Computed values

Within r2SCAN, YCuMg5 (space group #123) is found to have a density of 2.841 g/cm3, a nearest-neighbor distance averaged over all atoms of 2.858 Å, a length of lattice vector a of 4.557 Å, a c-axis lattice parameter of 7.711 Å and an average Mg-site bond length (first coordination sphere) of 3.162 Å.
TiAg2In (space group P4mm) was studied in r2SCAN, where its density equals 8.633 g/cm3, its nearest-neighbor distance averaged over all atoms equals 2.896 Å, its length of lattice vector a equals 3.010 Å, its c-axis lattice parameter equals 8.036 Å and its ⟨d⟩ from the Ti site to its 12 NNs equals 2.941 Å.
Within PBEsol, AlCoRuNi (space group #47) is found to have a density of 8.523 g/cm3, a nearest-neighbor distance averaged over all atoms of 2.490 Å, a length of lattice vector a of 3.014 Å, a unit-cell parameter b of 3.964 Å, a c-axis lattice parameter of 4.006 Å and a ⟨d⟩ from the Ru site to its 12 NNs of 2.605 Å.
In experiments on RhSi (P213), the density is 8.5 g/cm³ (B20, X-ray density) and a = 4.675 Å. Within r2SCAN, B20 RhSi (space group P213) is found to have a density of 8.458 g/cm3, a nearest-neighbor distance averaged over all atoms of 2.483 Å, a length of lattice vector a of 4.686 Å and a ⟨d⟩ from the Rh site to its 13 NNs of 2.685 Å.